* bcc Ta, ε_biax = +0.5% in the (001) plane: SCAN mean density of states in a window of roughly ±0.2 eV centred on EF 1.299 states/eV per atom, mean magnitude of the group velocity on the Fermi surface 6.250 10⁵ m/s
* Ti3CrMo2N6 (P-6), ε_biax = +1.5% in the (0001) plane: PBEsol lattice parameter a 5.075 Å, length of lattice vector c 5.495 Å, crystal density 6.389 g/cm3, mean nearest-neighbour (NN) spacing 2.006 Å, smallest first-neighbour distance of chromium 2.054 Å, longest Cr–neighbour distance in the first coordination sphere 2.054 Å
* Fe4PtNi3 (C2/m): SevenNet-0 (machine-learned potential) min. optical phonon freq. at Γ (imag. as negative) 79.66 1/cm
* CdMgSTe (R3m), +2% biaxial strain in the (10-10) plane: PBE (remark: without LO-TO splitting) ω_max(Γ) 254 1/cm
* GeHfO4 (P2_1/m), under uniaxial strain of -1.5% in the [100] direction: PBEsol conduction-band effective mass 0.65 m₀
* TiTaW2 (P-3m1), under uniaxial strain of +2% in the [11-20] direction: PET-OMAD-S (machine-learned potential) average volume per atom 16 Å3/atom
* wurtzite SiGe (P63mc): PBE+SOC ΔEf 0.0 eV atom⁻¹
* ordered PbTi0.5Hf0.5O3 (Amm2): PW91 hole effective mass (harmonic mean over directions) 0.547 m₀
* ordered Ba0.5Ca0.5Cd2Sb2 (P2/m), under uniaxial strain of +1.5% in the [010] direction: revPBE (remark: doubtful) mean density of states in a window of roughly ±0.2 eV centred on EF 0.026 states/eV per atom
* CoIrNi2Ge4 (Pm): MACE-MPA-0 (machine-learned potential) (remark: without LO-TO splitting) ω_max(Γ) 253 1/cm
* ordered Ge0.5Sn0.5O2 (Cmmm): PBE calculated lowest direct bandgap 1.280 eV
* monoclinic ZrO2 (P2_1/c), under uniaxial strain of +1% in the [001] direction: HSE06@PBE calculated bandgap 5.6 eV [measured: unstrained ZrO2 (P21/c): band gap = 5.5 eV]
* SnSi2O6 (C222): PBE0 calculated bandgap 5.9 eV
* GaBN2 (Pmm2), at 4.5 GPa: PBE0@PBE calculated lowest direct bandgap 4.635 eV
* ordered W0.5Mo0.5S1.5Se0.5, two-dimensional (2D) nanosheet, uniaxial strain of -0.8% in the sheet plane, transverse to the shortest primitive vector: LDA (remark: doubtful) hole effective mass (harmonic mean over directions) 0.507 m₀
* Cu2ScGaO4 (P-31m): WC (remark: doubtful: it includes the strain energy of another functional's geometry) relative energy E_rel (reference: P-3m1 ordering) 9.571 meV/atom
* InGa2Bi3 (P3m1): PET-MAD-S 1.6 (machine-learned potential) elastic constant C44 19.16 GPa, Poisson's ratio (Hill) 0.263, longitudinal sound velocity vl (polycrystalline) 3.087 km/s, aggregate shear-wave velocity VS 1.751 km/s, θD from elastic constants 178.6 K
* Sc5AlN6 (R3): MACE-MPA-0 (machine-learned potential) (remark: doubtful) min. optical phonon freq. at Γ (imag. as negative) 98.47 1/cm
* KHgCl3 (Pm-3m), at 1 GPa: RPBE mean density of states in a window of roughly ±0.2 eV centred on EF 0.025 states/eV per atom
* SnGeSiN4 (Pm), ε_biax = -1% in the (001) plane: PBE longest Sn–neighbour distance in the first coordination sphere 2.102 Å, out-of-plane strain normal to (001) 0.810 %
* GaBS2 (P-6m2): LDA min. optical phonon freq. at Γ (imag. as negative) 30.12 1/cm
* antiferroelectric orthorhombic PbHfO3, under uniaxial strain of +1% in the [010] direction: WC calculated bandgap 2.6 eV [measured: unstrained PbHfO3 (perovskite, Pbam): band gap = 3.4 eV (optical measurement)]
* MnPtNi6 (P4/mmm): PET-OMat-S (machine-learned potential) ΔEf -0.1 eV atom⁻¹
* SrPbTi2O6 (Pmm2), ε_biax = -2.25% in the (010) plane, all other strains zero: PBEsol (remark: doubtful) conduction-band effective mass 0.61 m₀
* Na14MnCoO9 (P3): PBE+U average volume per atom 15 Å3/atom
* ordered W0.25Mo0.75S2 (Pmm2), ε_biax = +3% in the (010) plane: r²SCAN+rVV10 conduction-band effective mass 0.57 m₀
* ordered AlAs0.75P0.25 (P3m1): GFN1-xTB (tight binding) K0 68 GPa
* ordered Cd0.5Zn0.5S0.5Se0.5 (P-6m2): rev-vdW-DF2 crystal density 4.576 g/cm3, mean nearest-neighbour (NN) spacing 2.470 Å, lattice parameter a 4.133 Å, length of lattice vector c 14.17 Å, ⟨d⟩ from the Cd site to its 3 NNs 2.462 Å
* Mg2AsI (R3m), ε_biax = +3% in the (0001) plane, all other strains zero: HSE06@PBE calculated lowest direct bandgap 1.400 eV
* Fe2CoNi (P4mm), under uniaxial strain of +1.5% in the [100] direction: PBEsol calculated bandgap 0.0 eV
* ZrC (Fm-3m), keeping the TaC lattice: PBE K0 392 GPa [measured: unstrained ZrC (rock salt, Fm-3m): bulk modulus = 223.1 GPa (single crystal, from stiffness constants)]
* AgBiS2 (R-3m), under uniaxial strain of +2.4% in the [11-20] direction: CHGNet 0.3.0+D3(BJ) (machine-learned potential) min. optical phonon freq. at Γ (imag. as negative) -73.44 1/cm